First-principles data

Within GFN1-xTB (tight binding), monoclinic ordered In0.4Ga0.4Al0.2P (Cm) (-1% biaxial strain parallel to (010)) is found to have an atomic volume of 23.1 Å^3/atom. monoclinic InAl2Ga3Sb6 (Cm) (-0.8% strain applied along the [100] axis) was studied in PET-OMat-S (machine-learned potential), where its atomic volume equals 24.8 Å^3/atom. Within MACE-MPA-0 (machine-learned potential), rock-salt strontium monotelluride (Fm-3m) is found to have an atomic volume of 37.9 Å^3/atom. Experimentally, unstrained Ba2OTe (P4/nmm) has a volume of 31.49 Å³/atom (200 K, diffraction). Within SevenNet-0 (machine-learned potential), rhombohedral Ba2OTe (R-3m) (-0.75% biaxial strain parallel to (11-20)) is found to have an atomic volume of 31.7 Å^3/atom. Within PET-OMat-S (machine-learned potential), orthorhombic AlMn2O4 (Imma) is found to have an atomic volume of 10.9 Å^3/atom. Within PBE+U, hexagonal MnBaGe3O9 (P-6c2) is found to have an atomic volume of 14.7 Å^3/atom. monoclinic Ge2COS (Cc) (+1.5% biaxial strain parallel to (001)) was studied in PBE, where its atomic volume equals 18.7 Å^3/atom. hexagonal NiCe2Si3 (P-6m2) (+3% strain applied along the [11-20] axis) was studied in PBEsol, where its atomic volume equals 18.7 Å^3/atom. monoclinic Mo4TaTi (P2/m) (-1.5% biaxial strain parallel to (001)) was studied in PBE, where its atomic volume equals 16.0 Å^3/atom. Ta2CSi (Pmc21) was studied in PBEsol, where its atomic volume equals 13.7 Å^3/atom. Sn3Pb3Si2 (P3m1) was studied in MACE-MPA-0 (machine-learned potential), where its atomic volume equals 33.6 Å^3/atom. Experiment gives Pb3Ca (Pm-3m) a volume of 29.25 Å³/atom (diffraction). Within SCAN, cubic Pb3Ca (Pm-3m) is found to have an atomic volume of 29.1 Å^3/atom.